When K2SnS6O21 (space group No. 147) is calculated with r2SCAN with spin–orbit coupling, the spin-orbit-induced spin splitting in the valence band is 0.00 meV, the valence-band spin-splitting strength αv is 0.00 eV Å, the SOC-induced conduction-band spin splitting is 0.00 meV and the spin-splitting strength α in the conduction band is 0.00 eV Å.
When Sc3Ag4Si4 (space group No. 71) is calculated with r²SCAN, the mean Bader basin volume V_Bader of Sc is 12.0 Å3, the mean Bader basin volume V_Bader of Ag is 19.3 Å3 and the mean Bader basin volume V_Bader of Si is 20.1 Å3.
When Sr2HfTe4 (space group No. 55) is calculated with HSE, the calculated smallest direct band-gap energy Eg,dir is 1.01 eV, the calculated energy gap including spin-orbit interaction is 0.80 eV and the calculated direct gap Eg,dir with spin-orbit coupling included is 0.80 eV.
We ran r²SCAN on Pd3Au2Zn (space group No. 65) and found that its CIELAB lightness L* is 82, its a* value is 1, its colour coordinate b* is 6 and its metric chroma C*ab is 6.
We ran r²SCAN on CaMgCu2 (space group No. 166) and found that its imaginary dielectric function ε2 (interband only) at 3 eV is 3.6 and its imaginary dielectric function ε2 (interband only) at 5 eV is 3.7.
When Ni5Pt7 (space group No. 47) is calculated with r²SCAN, the magnetization M is 0.5 μ_B/atom.
When Sr2Au4Zn3Al (space group No. 115) is calculated with r²SCAN, the unscreened free-electron (Drude) plasma energy is 4.65 eV, the minimum unscreened ħω_p over polarizations is 3.56 eV, the lowest plasmon energy ħω_pl is 8.52 eV, the negative of the ratio of the real to the imaginary part of the permittivity at 633 nm is 0.84, the solar absorptance αs (opaque) is 28 % and the T_vis of a 10 nm film is 28 %.
When ScIn3S6 (space group P21/m) is calculated with HSE, the calculated band-gap energy is 2.1 eV.
When CeSbTe (space group P4/nmm) is calculated with r2SCAN+rVV10, the average volume per atom is 30 Å^3/atom. When CeSbTe (Pnma) is measured, the volume is 30.15 Å³/atom (diffraction).
When Ta2Be3Al (space group No. 194) is calculated with r²SCAN, the D(EF) with spin-orbit interaction is 0.55 per eV per atom and the cohesive energy with SOC is 5.32 eV per atom.
We ran r²SCAN on ordered LiBr0.75Cl0.25 (space group No. 31) and found that its Br 4p orbital occupancy per atom is 5.7, its occupied Br 4p band centre relative to the VBM is -0.80 eV, its Cl 3p orbital occupancy per atom is 5.8 and its occupied Cl 3p band centre relative to the VBM is -1.62 eV.
When HT-K2LiAlF6 is calculated with r²SCAN, the K 3p orbital occupancy per atom is 6.0, the occupied K 3p band centre relative to the VBM is -9.25 eV, the Al 3p orbital occupancy per atom is 0.5, the occupied Al 3p band centre relative to the VBM is -2.81 eV, the F 2p orbital occupancy per atom is 5.8 and the occupied F 2p band centre relative to the VBM is -1.45 eV.
When Yb3Ni (space group No. 62) is calculated with r²SCAN, the ΔHf is -0.2 eV per atom.
We ran r²SCAN on Sr2Zn3AlGe4 (space group No. 115) and found that its ΔHf is -0.4 eV per atom.
We ran HSE on Ba2NdPaO6 (space group No. 225) (remark: 4f levels left out) and found that its calculated smallest direct band-gap energy Eg,dir is 5.36 eV, its calculated energy gap including spin-orbit interaction is 4.82 eV and its calculated direct gap Eg,dir with spin-orbit coupling included is 4.96 eV.
When Ca2Rh3Ir3B4 (space group P2/m) is calculated with r²SCAN, the elastic stiffness C11 is 377 GPa, the elastic stiffness C12 is 119 GPa, the elastic stiffness C13 is 152 GPa, the elastic stiffness C22 is 465 GPa, the elastic stiffness C23 is 125 GPa and the elastic stiffness C33 is 390 GPa.